Computed values

Compound & Symmetry & Case & experiment & Method & Theoretical lowest direct band-gap energy E$_{dir}$ [eV] \\
\hline
portlandite (CaH$_{2}$O$_{2}$) & - & - & - & PBE0 & 6.757 \\
InBN$_{2}$ & #160 & - & - & HSE06@PBE & 1.797 \\
Zn$_{2}$InAl$_{3}$O$_{8}$ & #166 & - & - & PBE0@PBE & 5.442 \\
NaBiS$_{2}$ & #166 & - & NaBiS2 (alloy, Fm-3m): band gap 1.4 eV (nanostructure, optical absorption) & HSE06+D3(BJ) & 2.261 \\
Na2Si2Se5 & Cmcm & - & - & HSE06@PBE & 3.582 \\
orthorhombic perovskite BaZrS$_{3}$ & - & - & band gap 1.92 eV (single crystal, 295 K, band-to-band photoluminescence) & PBE0@PBE & 2.666 \\
PbCaTi$_{2}$O$_{6}$ & #123 & under 8 GPa & - & HSEsol & 3.401 \\
SbGaN$_{2}$ & #156 & - & - & HSEsol & 1.166 \\
TiO2 & P42/nmc & - & TiO2 (anatase, I41/amd): smallest direct gap 3.5 eV & HSE06 & 3.961 \\
ordered ZnS$_{0.5}$Te$_{0.5}$ & #156 & - & - & PBEsol & 0.202 \\
SiO$_{2}$ & #179 & uniaxial [0001] strain of +1.5% & unstrained SiO2 (P42/mnm): optical gap 8.75 eV (single crystal, 290 K, optical absorption threshold) & HSE06 & 7.511 \\
Pb3HfTi2O9 & P-3m1 & -3% biaxial strain in the (10-10) plane, other dimensions held & - & optB86b-vdW & 2.122 \\
SrGa$_{2}$As$_{2}$ & #14 & - & - & WC & 1.347 \\
MgZnGe2O6 & R3 & on the lattice of MgZnSn2O6 & - & HSE06 & 3.462 \\
ordered Sn$_{0.5}$Si$_{0.5}$ & #216 & - & - & HSE06@PBE & 1.327 \\
Pb2SnTiO6 & P4mm & - & - & B3LYP & 3.654 \\
AlScTa$_{2}$O$_{8}$ & #3 & uniaxial [001] strain of +3% & - & PBEsol & 3.590 \\
cubic SrHfO$_{3}$ & #221 & - & SrHfO3 (Pnma): band gap 6.1 eV (film, spectroscopic ellipsometry) & GW (G0W0 from PBE) & 5.921 \\
GaAl2As3 & P3m1 & - & - & HSE06@PBE & 1.673 \\
SrBr$_{2}$ & #136 & using the CaBr$_{2}$ cell parameters & - & HSE06@PBE & 5.983 \\
Ga$_{2}$AlPAs$_{2}$ & #8 & -2% (001) biaxial strain & - & HSE06@PBE & 2.254 \\
zinc blende CdS & - & - & band gap 2.42 eV (sphalerite, 298 K) & LDA & 1.154 \\
Sr$_{2}$ZrSnO$_{6}$ & #87 & using the Sr$_{2}$ZrPbO$_{6}$ cell parameters & - & HSE06@PBE & 5.602 \\
PbCd$_{2}$F$_{6}$ & #139 & -1.5% (001) biaxial strain & - & HSE06@PBE & 4.976 \\